{"formula": "Al6Cu2Ir3Co3", "sg": "Pm", "xc": "HSE06", "DOS near EF (about ±0.4 eV) [states/eV per atom]": 0.288, "spin polarisation near the Fermi level [%]": -8.71, "highest spin moment of any atom [μB]": 2.270}
{"formula": "Pb7S2Te5", "sg": "P-1", "case": "Ga substituting for Pb (next to 3 S and 3 Te), 1 in 14", "xc": "SCAN+rVV10", "remark": "doubtful: it includes the strain energy of another functional's geometry", "substitution energy [eV]": 0.88}
{"formula": "CaCu3Si3GeO12", "sg": "R-3", "xc": "PBEsol+U", "highest spin moment of any atom [μB]": 0.691}
{"formula": "Nb4Ti2CN5", "sg": "P1", "case": "neutral missing Ti atom (V_Ti) (next to 6 N), 36-atom cell, from the pure elements", "xc": "PBEsol", "defect formation energy [eV]": 2.55}
{"formula": "Zn2AgMg", "sg": "I-4m2", "case": "(1 0 0) face, 6.1 Å film", "xc": "r²SCAN+D3(BJ)", "remark": "doubtful: the cell's symmetry or starting geometry may have kept it from a lower structure", "vacuum work function [eV]": 4.08}
{"formula": "rutile SnO2", "sg": "P42/mnm", "case": "(101) surface, 5.3 Å film", "xc": "HSE06", "electron affinity (EA) [eV]": 5.95, "measured": "SnO2 (P42/mnm): electron affinity 4.3 eV"}
{"formula": "orthorhombic perovskite TiBaO3", "case": "As-on-Ti substitution (As_Ti), 1 in 6", "xc": "MS1", "remark": "doubtful", "M_tot per cell [μB]": 0.999}
{"formula": "Rb₂PdI₆", "sg": "#87", "case": "neutral iodine-on-palladium antisite defect, 36-atom cell, chemical potentials of the pure elements", "xc": "vdW-DF-cx", "remark": "doubtful: it includes the strain energy of another functional's geometry", "defect formation energy [eV]": 0.79}
{"formula": "AlZn4Ti5", "sg": "P4/mmm", "case": "(1 0 1) face, 8.3 Å film", "xc": "HSE06", "calculated band gap [eV]": 0.00}
{"formula": "ZrS2I2", "sg": "P-1", "case": "free-standing 2D crystal, 2 layers", "xc": "HISS", "calculated band gap [eV]": 2.63}
{"formula": "weberite FeNiNa2F7", "xc": "HSEsol", "remark": "not the ground state", "calculated largest eigenvalue gap in the neighborhood of the Fermi level [eV]": 3.365, "calculated HOMO-LUMO gap [eV]": 3.365, "highest spin moment of any atom [μB]": 4.264, "measured": "ordered moment 4.93 μB (for Fe, 4.2 K, neutron powder diffraction)"}
{"formula": "Y2La2Ba3O9", "sg": "R3", "xc": "HSE06", "formation energy referenced to the R3 phases of Ba3Y4O9 and Ba3La4O9 [meV atom⁻¹]": -5.909}
{"formula": "Ga2V2O7", "sg": "C2/m", "case": "(010) surface, 4.3 Å film", "xc": "PET-OMat-S (machine-learned potential)", "surface energy σ [J m⁻²]": 0.94}
{"formula": "CsMg2Zn2As3", "sg": "P-4m2", "case": "neutral Mg vacancy, 32-atom cell, from the pure elements", "xc": "r²SCAN", "defect formation energy [eV]": 2.82}
{"formula": "VMoS3Se", "case": "I-on-S substitution (I_S) (site 2 of 3) in a sheet, 5.56% I", "xc": "r²SCAN+SOC", "DOS near EF (about ±0.4 eV) [states/eV per atom]": 0.457}
{"formula": "Ni2FePt2Si2", "sg": "C2/m", "xc": "PBEsol+DMFT", "largest long-lived d-shell local moment in the paramagnetic state [μB]": 2.005, "instantaneous d-shell moment (maximum over sites) [μB]": 2.362}